Calculated properties

## Heusler MnFe2Si, +1.6% (110) biaxial strain
DFT-PBEsol results
volume per atom: 10.7 Å^3/atom
experiment: unstrained MnFe2Si (Fm-3m): volume 10.92 Å³/atom (diffraction)

## potassium lithium zinc telluride KLiZnTe2 (P3m1, trigonal)
optB86b-vdW results
volume per atom: 29.2 Å^3/atom

## InGaAlBN4 (I-4, tetragonal)
DFT-r2SCAN results
volume per atom: 10.4 Å^3/atom

## Pb2SnS3 (Immm)
DFT-PBEsol results
volume per atom: 25.0 Å^3/atom

## perovskite KZnF3 (Pm-3m), at 15 GPa
DFT-r2SCAN results
volume per atom: 11.6 Å^3/atom
experiment: KZnF3 (Pm-3m) at ambient pressure: volume 13.29 Å³/atom (diffraction)

## ordered Ga0.25Al0.75N (R3m, rhombohedral)
DFT-r2SCAN results
volume per atom: 10.7 Å^3/atom

## titanium niobium carbide Ti3NbC2 (R-3m, rhombohedral)
N12 results
volume per atom: 12.9 Å^3/atom

## 3R-silver indium oxide
rMS-RPBEl results
volume per atom: 15.2 Å^3/atom
experiment: volume 14.63 Å³/atom (diffraction)

## TiAuIn intermetallic (P63/mmc, hexagonal)
DFT-PBEsol results
volume per atom: 18.0 Å^3/atom

## Cs2PbClI3Br2 (Fmm2, orthorhombic)
PET-OMat-S (machine-learned potential) results
volume per atom: 44.2 Å^3/atom

## NbW5V2 intermetallic (I4/mmm, tetragonal)
DFT (LDA) results
volume per atom: 14.9 Å^3/atom

## BaSr2Ca2Mg intermetallic (I-4m2, tetragonal)
DFT-PBEsol results
volume per atom: 43.8 Å^3/atom

## chlorine azide (Cmc21, orthorhombic), under 2 GPa pressure
rVV10 results
volume per atom: 14.8 Å^3/atom

## Sc2ZrZn6 (P6/mmm)
MACE-MPA-0 (machine-learned potential) results
volume per atom: 17.4 Å^3/atom

## Ti5Nb (P6/mmm)
HISS results
volume per atom: 17.1 Å^3/atom

## Lu2AsTe (R3m)
DFT-r2SCAN results
volume per atom: 25.2 Å^3/atom

## Ga3BP4 (P-4m2)
GFN1-xTB (tight binding) results
volume per atom: 19.8 Å^3/atom

## bct silicon (I4/mmm, tetragonal), under 2 GPa pressure
Tersoff (force field) results
volume per atom: 20.8 Å^3/atom
experiment: Si (Fd-3m) at ambient pressure: volume 20.02 Å³/atom (300 K, diffraction)

## TaTiGeSi3 (C2, monoclinic)
DFT-HSE06 results
volume per atom: 14.6 Å^3/atom

## Pb4S3Se (P4/mmm)
DFT-r2SCAN results
volume per atom: 27.4 Å^3/atom

## BaB2SiS6 (P1, triclinic)
PET-MAD-S 1.6 (machine-learned potential) results
volume per atom: 19.3 Å^3/atom

## zinc lead phosphide ZnPbP2 (I-42d, tetragonal), +2% (001) biaxial strain
DFT (LDA) results
volume per atom: 23.0 Å^3/atom

## Al4BNAs4 (R3m, rhombohedral)
r²SCAN+SOC results
volume per atom: 18.3 Å^3/atom

## In2Ga3As2Sb3 (R3m, rhombohedral)
PET-OMAD-S (machine-learned potential) results
volume per atom: 28.5 Å^3/atom

## Ba2Cu2HfSe3S2 (C2/m)
DFT-r2SCAN results
volume per atom: 24.0 Å^3/atom

## cesium lead fluoride CsPb2F5 (I4/mmm, tetragonal), uniaxial strain ∥ [100]: +1.6%
r²SCAN+rVV10+SOC results
volume per atom: 18.7 Å^3/atom

## Zn2GaAl2 intermetallic (P-3m1, trigonal)
DFT-HSE06 results
volume per atom: 18.1 Å^3/atom

## VIr2Ga (Fm-3m)
PET-OMat-S (machine-learned potential) results
volume per atom: 14.3 Å^3/atom

## barium copper cadmium arsenide Ba3Cu2Cd2As4 (P-3m1, trigonal)
MACE-MPA-0 (machine-learned potential) results
volume per atom: 27.0 Å^3/atom

## Pb4SnS3TeSe (Imm2)
DFT-HSE06 results
volume per atom: 28.6 Å^3/atom

## 2H-silicon carbide (P63mc, hexagonal), uniaxial strain ∥ [1-100]: +2.4%
DFT-PBEsol results
volume per atom: 10.5 Å^3/atom
experiment: unstrained SiC (P63mc): volume 10.34 Å³/atom (diffraction)

## cadmium telluride (P3m1, trigonal)
PET-OMAD-S (machine-learned potential) results
volume per atom: 34.3 Å^3/atom
experiment: CdTe (F-43m): volume 34.01 Å³/atom (diffraction)